HfLaNaO4 (space group No. 129) by r2SCAN+D3(BJ) (remark: without LO-TO splitting) -> ω_max(Γ) 791 cm⁻¹
Al3In2As3P2 (space group No. 160), -1% isotropic strain within the (0001) plane by r²SCAN -> cell parameter a 4.040 angstrom, lattice parameter c 50.17 angstrom, crystal density 4.196 g/cc, average distance from each atom to its closest neighbor 2.430 angstrom, shortest bond length from As to its first coordination sphere 2.459 angstrom, maximum distance from As to its first-shell neighbors 2.635 angstrom
InGaAl2N4 (space group Amm2), -1.5% biaxial strain in the (001) plane by r2SCANh -> computed energy band gap 2.85 eV
Cs2Ag2TiTe4 (space group C222) by GGA-PBEsol -> volume 34.2 Å^3/atom
famatinite (Cu3SbS4), +1% uniaxial strain parallel to [100] by SevenNet-l3i5 (machine-learned potential) (remark: without LO-TO splitting) -> ω_max(Γ) 305 cm⁻¹ [observed: Cu3SbS4 (I-42m): highest zone-centre phonon 344 cm⁻¹ (film, Raman)]
CsKRb2Mg4Bi4 (space group I4mm) by r²SCAN -> electron effective mass 0.10 m0
Ba2GeS4 (space group No. 40) by HSE (remark: doubtful: it includes the strain energy of another functional's geometry) -> enthalpy of formation -1.61 eV per atom
Zr2CdN (space group No. 166) by PET-OMat-S (machine-learned potential) -> elastic constant C44 52.63 GPa, Poisson's ratio from the Hill-averaged bulk and shear moduli 0.267, isotropic aggregate V_P 5.067 km s⁻¹, transverse sound velocity v_t of the polycrystalline aggregate 2.856 km s⁻¹, elastic-constant Debye temperature T_D 363.2 K
PbZnSe2 (space group Pmn21) by HSE -> computed energy band gap 1.85 eV
Sn4Fe2RuIrSr2 (space group No. 21) by r²SCAN -> near-Fermi-level density of states (DOS, window half-width ≈ 0.2 eV) 0.517 states/eV per atom, spin polarisation in the vicinity of the Fermi level 3.02 %, maximum local spin moment 3.027 μB
Co3WTi4 (space group No. 123) by SevenNet-l3i5 (machine-learned potential) -> elastic constant C44 14.76 GPa, Poisson's ratio from the Hill-averaged bulk and shear moduli 0.436, isotropic aggregate V_P 4.856 km s⁻¹, transverse sound velocity v_t of the polycrystalline aggregate 1.633 km s⁻¹, elastic-constant Debye temperature T_D 229.8 K
Cu4ScMg (space group No. 216) by GGA-PBEsol -> ħω_p (directional average) 4.682 eV, product of resistivity and electron mean free path, averaged over directions 11.57 10⁻¹⁶ Ω m², Poisson's ratio from the Hill-averaged bulk and shear moduli 0.286, isotropic aggregate V_P 5.513 km s⁻¹, transverse sound velocity v_t of the polycrystalline aggregate 3.020 km s⁻¹, elastic-constant Debye temperature T_D 415.2 K
Ti2Zr3Mg (space group No. 123) by r2SCAN-L -> enthalpy of formation 0.03 eV per atom
AlNi2Mg (space group No. 123), +1.5% uniaxial strain parallel to [110] by HSE -> near-Fermi-level density of states (DOS, window half-width ≈ 0.2 eV) 0.252 states/eV per atom, average Fermi velocity 10.47 10⁵ m/s, energy relative to the unstrained structure 1.787 meV per atom, uniaxial stress σ (positive in tension) 2.461 GPa
TiBaO3 (space group No. 38), [001]–[010] shear strain: +0.75% by r²SCAN -> average distance from each atom to its closest neighbor 2.063 angstrom, shortest bond length from Ba to its first coordination sphere 2.771 angstrom, maximum distance from Ba to its first-shell neighbors 2.978 angstrom
Bi2TeS (space group R3m) by GGA-PBEsol -> enthalpy of formation -0.10 eV per atom
V2ZnO6 (space group No. 5), +0.75% isotropic strain within the (100) plane by GGA-PBEsol -> lowest Γ-point phonon frequency excluding acoustic modes (imaginary reported as negative) 59.64 cm⁻¹, average high-frequency dielectric constant 4.548, polarization-averaged long-wavelength refractive index 2.132
Zn2AuAg3Mg2Ca2 (space group No. 5) by BEEF-vdW -> volume 22.7 Å^3/atom
chalcopyrite CdGeAs2, -3% uniaxial strain parallel to [110] by SCAN -> volume 24.9 Å^3/atom
Cs3BrCl2 (space group Cmcm) by GGA-PBEsol -> volume 42.7 Å^3/atom
ZrTiSSe3 (space group No. 156), lattice parameters set to TiPtSSe3 values by HSE (remark: doubtful) -> computed E_g (direct) 0.747 eV
PdCoSc2 (space group No. 123) by WC -> net magnetic moment μ 0.14 μB per atom
InAl3Cd2O8 (space group No. 166) by GGA-PBEsol -> hole conductivity effective mass (directional harmonic mean) 1.753 m0, isotropic shear modulus μ (Hill approximation) 66.34 GPa, aggregate Young's modulus Y (VRH) 175.8 GPa, maximum zone-centre vibrational frequency of the computational cell 696.7 cm⁻¹, excess enthalpy over a mechanical mixture of Fd-3m CdAl2O4 and Fd-3m CdIn2O4 18.11 meV per atom, Poisson's ratio from the Hill-averaged bulk and shear moduli 0.325
GeSi9 (space group No. 82) by TASK -> hole conductivity effective mass (directional harmonic mean) 0.199 m0